Simulation summary

| crystal | symmetry | system | theory | volume [Å³ per atom] | expt. |
|---|---|---|---|---|---|
| tetragonal W5Ta | P4/mmm | - | EAM (force field) | 16.1 | - |
| orthorhombic TiS5 | Cmcm | - | r²SCAN+D3(BJ) | 20.1 | - |
| cubic SiCl4 | I-43m | - | PET-OMat-S+D3(BJ) (machine-learned potential) | 33.5 | - |
| rhombohedral Ti2V2C3 | R3m | under biaxial strain of -2% in the (0001) plane | DFT-PBEsol | 10.1 | - |
| monoclinic Au2B2S2TeSe | C2 | - | r²SCAN+SOC | 18.9 | - |
| YAgAl | Imm2 | - | N12 | 21.1 | - |
| orthorhombic RuCo2IrRh2Al6 | Pmm2 | Pmm2-ordered, unlike-pair fraction 50% | MACE-MPA-0 (machine-learned potential) | 13.0 | - |
| tetragonal SrZnBiF | P4/nmm | - | SevenNet-l3i5 (machine-learned potential) | 24.4 | - |
| tetragonal Mg4Sc6HfZr | I4/mmm | under biaxial strain of -1% in the (001) plane | DFT-PBEsol | 22.6 | - |
| orthorhombic MnFe3PdNi3 | Imm2 | - | DFT-PBEsol | 11.6 | - |
| orthorhombic Ba2Sr2Se3Te | Pmmm | - | DFT-HSE06 | 35.6 | - |
| triclinic C6Al2Cl10N2S4 | P-1 | - | r²SCAN+rVV10 | 21.6 | volume 22.63 Å³/atom (293 K, diffraction) |
| hexagonal MnCo3 | P63/mmc | under biaxial strain of +2% in the (0001) plane | DFT-PBEsol | 10.3 | - |
| tetragonal BaAg2P2 | I4/mmm | - | SOGGA | 20.0 | - |
| tetragonal CdPb4S5 | I4/mmm | uniaxially strained by +2% along [100] | DFT-PBEsol | 24.9 | - |
| Ti2Pb | Cmcm | - | DFT-r2SCAN | 19.1 | - |
| tetragonal Pb6Cd2TeSSe6 | I4mm | - | DFT-PBEsol | 27.2 | - |
| orthorhombic TiVO4 | Pmc21 | - | HSEsol | 10.7 | - |
| cubic LiCo3C | Pm-3m | - | DFT-PBEsol | 9.9 | - |
| hexagonal Ba4Pt2AuZn | P-6m2 | - | SevenNet-0 (machine-learned potential) | 40.1 | - |
| Nb2O5 | C2/m | - | DFT-r2SCAN | 17.2 | Nb2O5 (C2/c): volume 11.91 Å³/atom (diffraction) |
| triclinic C3H5N9 | P-1 | - | PET-OMAD-S+D3(BJ) (machine-learned potential) | 9.5 | volume 9.92 Å³/atom (150 K, diffraction) |
| rhombohedral La6IrO12 | R-3 | - | DFT-r2SCAN | 16.0 | - |
| tetragonal Sr2Ag2CoO2Se2 | I4/mmm | - | PET-OMat-S (machine-learned potential) | 18.8 | - |
| MgCdTe2 | Pmn21 | - | DFT-HSE06 | 34.5 | - |
| ferroelectric orthorhombic ZrO2 | - | - | rigid-ion Morse (force field) | 11.4 | volume 11.28 Å³/atom (diffraction) |
| Fe6Co3PdNi2 | P4/mmm | - | SevenNet-0 (machine-learned potential) | 11.8 | - |
| orthorhombic CuHg2GaS4 | Ama2 | - | DFT-PBEsol | 21.5 | - |
| tetragonal FeSn4 | P4/mcc | under biaxial strain of +1% in the (001) plane | N12 | 22.1 | - |
| rock-salt InTe | - | uniaxially strained by -1% along [110] | DFT-PBEsol | 29.1 | unstrained InTe (Fm-3m): volume 29.22 Å³/atom (diffraction) |
| tetragonal NbIr | P4/mmm | uniaxially strained by -2% along [001] | PET-OMAD-S (machine-learned potential) | 15.5 | unstrained NbIr (P4/mmm): volume 15.65 Å³/atom (diffraction) |
| orthorhombic Na2BrI | Imma | - | DFT (LDA) | 27.6 | - |